First-principles data

| compound | symmetry | system | measured | theory | remark | result |
|---|---|---|---|---|---|---|
| tetragonal Fe-Co-Al compound Fe2Co2Al | I4/mmm | (114) face | - | r2SCAN | - | γ_surf 2.71 J/m² |
| triclinic Bi15ScO24 (bismuth scandium oxide) | P1 | - | - | r2SCANh | - | computed Eg 3.44 eV |
| triclinic As7In24RuSe24 | P1 | - | - | r2SCAN+rVV10 | the magnetic order is undecided | largest site-resolved magnetic moment 0.70 μB; μ_0M_s 0.01 T; energy by which FM order is favored over the best competing order 0.0 meV per magnetic atom |
| tetragonal O5SiSr3 | P4/ncc | - | - | r2SCAN | - | calculated density 4.72 g/cc; formation energy ΔEcp relative to the most competing phases 6 meV/atom; cohesive energy 5.91 eV/atom |
| tetragonal Ba-Ga-Sn compound BaGa3Sn | I4mm | - | - | r2SCAN+rVV10 | - | surface energy of the most stable facet and termination 0.47 J/m²; WF of the most easily formed facet in its most stable termination 3.72 eV |
| tetragonal CuInTe2 (copper indium telluride) | I-42d | - | band gap = 0.95 eV | DD-r2SCANH with spin-orbit coupling | - | computed Eg 0.72 eV |
| orthorhombic Lu-Ir-Ga compound Lu3Ir3Ga8 | Immm | - | - | r2SCAN | - | calculated density 11.30 g/cc; formation energy ΔEcp relative to the most competing phases 73 meV/atom; cohesive energy 4.77 eV/atom; N(EF) 0.41 per eV per atom |
| orthorhombic Zn3MoN4 (zinc molybdenum nitride) | Pmn21 | - | - | HSE06 | - | computed minimum direct energy gap 3.56 eV; computed Eg^SOC 3.28 eV |